First-principles data

Within GFN1-xTB (tight binding), ordered AlP0.4As0.6 in I-4m2 (+2% uniaxial strain along [100]) is found to have a volume of 21.7 Å³/atom.

MoTiCN in P3m1 was studied in PBEsol, where its volume equals 10.1 Å³/atom.

Se5S in P1 was studied in LDA, where its volume equals 22.6 Å³/atom.

Within PBEsol, Au2CaBaSi2 in Pmm2 (-3% uniaxial strain along [001]) is found to have a volume of 24.1 Å³/atom.

ordered InP0.5Sb0.5 in Cm was studied in LDA, where its volume equals 23.1 Å³/atom.

cubic diamond (carbon) (+0.5% biaxial strain in the (111) plane) was studied in PET-OMat-S (machine-learned potential), where its volume equals 5.8 Å³/atom. In the lab, unstrained C (Fd-3m) shows a volume of 5.67 Å³/atom (283 K, diffraction).

WIn6O12 in R-3 (-1% uniaxial strain along [11-20]) was studied in r2SCAN, where its volume equals 12.4 Å³/atom. When unstrained WIn6O12 (R-3) is measured, the volume is 12.19 Å³/atom (diffraction).

Within PBE, BiPd2InSb2 in R3m is found to have a volume of 24.5 Å³/atom.

Within PBE, VTiO4 in I-4m2 is found to have a volume of 11.3 Å³/atom.

Ru2GdGe2 in I4/mmm (-0.5% biaxial strain in the (001) plane) was studied in PBEsol, where its volume equals 17.4 Å³/atom.

TaTiSi4 in C2/m was studied in rSCAN, where its volume equals 14.6 Å³/atom.

delta-titanium mononitride (-0.5% uniaxial strain along [110]) was studied in PBEsol, where its volume equals 9.3 Å³/atom. In experiments on unstrained TiN (Fm-3m), the volume is 9.49 Å³/atom (diffraction).